Calculated properties

Within PBE+D3(BJ), trigonal Ga3 In1 Se3 Te1 in P3m1, #156 ([1-100]–[11-20] shear strain: +3.6%) is found to have a lowest zone-center optical phonon frequency (negative if imaginary) of 18.16 cm-1.
Within DFT-HSE06, trigonal Ca2 F1 N1 in P-3m1, #164 is found to have a calculated minimum vertical band gap of 2.551 eV.
TaWSSe3 in P3m1 was studied in DFT-PBEsol, where its density of states N(E) averaged over approximately EF ± 0.2 eV equals 0.440 states/eV per atom.
rhombohedral Cu4 P10 Pb1 in R3m, #160 was studied in HSEsol, where its calculated band gap Eg equals 0.93 eV.
trigonal Nb1 S7 Se1 Ta3 in P3m1, #156 was studied in DFT-PBE, where its calculated band gap Eg equals 0.00 eV.
Ba2ScTaO6 in P4/mmm was studied in DFT-PBE (remark: doubtful), where its average electron effective mass equals 0.45 m₀.
As measured, Te1 Zn1 (cubic, F-43m) at ambient pressure has a band gap of 2.2 eV (298 K). cubic Te1 Zn1 in F-43m, #216 (pressure: 2 GPa) was studied in GW (G0W0 from PBE), where its calculated minimum vertical band gap equals 1.984 eV.
When Fe (Im-3m) is measured, the transverse speed of sound is 3240 m/s (298 K, Armco iron). When Fe (phase not stated) is measured, the longitudinal speed of sound is 5950 m/s (polycrystal, 293 K, isotropic, unbounded solid) and the Debye temperature is 453 K (32 to 95 K, calorimetric, fit over the temperature range). Within DFT-PBEsol, fcc Fe in Fm-3m (remark: not the ground state; doubtful) is found to have an isotropic aggregate VP of 7.667 km s⁻¹, a transverse wave speed cT in a polycrystalline solid of 4.490 km s⁻¹ and an elastic Debye temperature θD of 690.6 K.
tetragonal Ga1 In1 Se2 in P4/mmm, #123 was studied in PET-OMAD-S (machine-learned potential), where its V/N equals 22.5 A^3/atom.
orthorhombic K1 O6 Sc1 Ti2 in Amm2, #38 was studied in DFT-PBEsol, where its reciprocal of the direction-averaged inverse hole effective mass equals 1.706 m₀.
tetragonal Ba4 O12 Sn1 Zr3 in P4/mmm, #123 ((001)-plane biaxial strain: -1%) was studied in DFT-PBEsol, where its strain perpendicular to the (001) plane equals 0.551 %.
trigonal Ag1 Co1 Ga1 in P3m1, #156 (ferromagnetic) was studied in vdW-DF-cx, where its magnetic moment per atom equals 0.35 Bohr magnetons per atom.
orthorhombic Ge2 Ni1 in Cmce, #64 ((001)-plane biaxial strain: -1%) was studied in DFT-r2SCAN, where its V/N equals 14.6 A^3/atom.
Cd3F2Br2Cl2 in Fmmm (+2% uniaxial strain along [010]) was studied in WC, where its calculated band gap Eg equals 2.06 eV.
Experimentally, unstrained InSe (P-6m2) has a band gap of 1.31 eV (4 K, near-band-edge photoluminescence peak). ε-InSe in P-6m2, #187 ((0001)-plane biaxial strain: -0.8%) was studied in HSE06@PBE, where its calculated minimum vertical band gap equals 1.051 eV.
Within DFT-PBE, rhombohedral Al1 In1 Mg1 O4 in R3m, #160 is found to have a reciprocal of the direction-averaged inverse hole effective mass of 2.573 m₀.